Pb2CdSn2S5 [R-3m] by PET-MAD-S 1.6 (machine-learned potential) -> bulk modulus 59 GPa
Ca3AlGa2Si2NbO14 [No. 5] by DFT-PBEsol -> bulk modulus 107 GPa
Sr3NF3 [Pm-3m] by PET-MAD-S 1.6 (machine-learned potential) -> bulk modulus 66 GPa
BaRh2Si [No. 166] by DFT-PBEsol -> bulk modulus 72 GPa
SrZnC2O6 [No. 148] by MACE-MPA-0 (machine-learned potential) -> bulk modulus 83 GPa
Ag3TaTe4 [P-43m] by DFT-PBEsol -> bulk modulus 22 GPa
LiTiNO [Pmmn] by DFT-PBEsol -> bulk modulus 154 GPa
LaAu2B2C [I4/mmm] by DFT-HSE06 -> bulk modulus 152 GPa
MgBeZnSe3 [No. 156] by DFT-PBEsol -> bulk modulus 61 GPa
Ca2LuWO6 [No. 12] by DFT-PBEsol -> bulk modulus 160 GPa
Y2Sc3N5 [No. 12] by DFT-PBEsol -> bulk modulus 187 GPa
sodium zinc arsenate [No. 82] by DFT-PBEsol -> bulk modulus 50 GPa
InAlPSb [No. 17] by DFT (LDA) -> bulk modulus 64 GPa
Mg2Y3Zn [No. 164] by DFT-PBEsol -> bulk modulus 49 GPa
Sr2AuN [No. 166] by DFT-PBEsol -> bulk modulus 49 GPa
Ga3Al2PSb4 [No. 160] by PET-OMAD-S (machine-learned potential) -> bulk modulus 53 GPa
WMnMoAl [No. 216] by DFT-PBEsol -> bulk modulus 218 GPa
Y6Pd2LiZn3 [No. 107] by DFT-PBEsol -> bulk modulus 68 GPa
HgZn4S3Te2 [Imm2] by Stillinger-Weber (force field) -> bulk modulus 82 GPa
LaPdGeN [No. 129] by DFT-PBEsol -> bulk modulus 132 GPa
BeCdGe2Bi4 [No. 82] by PET-OMat-S (machine-learned potential) -> bulk modulus 38 GPa
Al8In [I4/mmm] by DFT-PBEsol -> bulk modulus 75 GPa
Li2BaTiO4 [No. 121] by DFT-PBEsol -> bulk modulus 81 GPa
calcium metavanadate [No. 12] by DFT-PBEsol -> bulk modulus 24 GPa [experimental value: bulk modulus 49.1 GPa (powder, high-pressure synchrotron X-ray diffraction)]
HfSnS2 [R-3m] by PET-OMat-S (machine-learned potential) -> bulk modulus 56 GPa
CsInC2S6 [No. 148] by PET-OMat-S (machine-learned potential) -> bulk modulus 19 GPa
Be4Se3O [No. 215] by DFT (LDA) -> bulk modulus 103 GPa
Ni2AuCu [No. 123] by EAM (force field) -> bulk modulus 125 GPa
SrAgSn [P63/mmc] by MACE-MPA-0 (machine-learned potential) -> bulk modulus 32 GPa
BaAg5 [F-43m] by PET-OMat-S (machine-learned potential) -> bulk modulus 53 GPa
YInCu2O4 [No. 164], 1:1 superlattice by PET-OMAD-S+D3(BJ) (machine-learned potential) -> bulk modulus 130 GPa
In3Ga2P2Bi3 [C2] by PET-MAD-S 1.6 (machine-learned potential) -> bulk modulus 45 GPa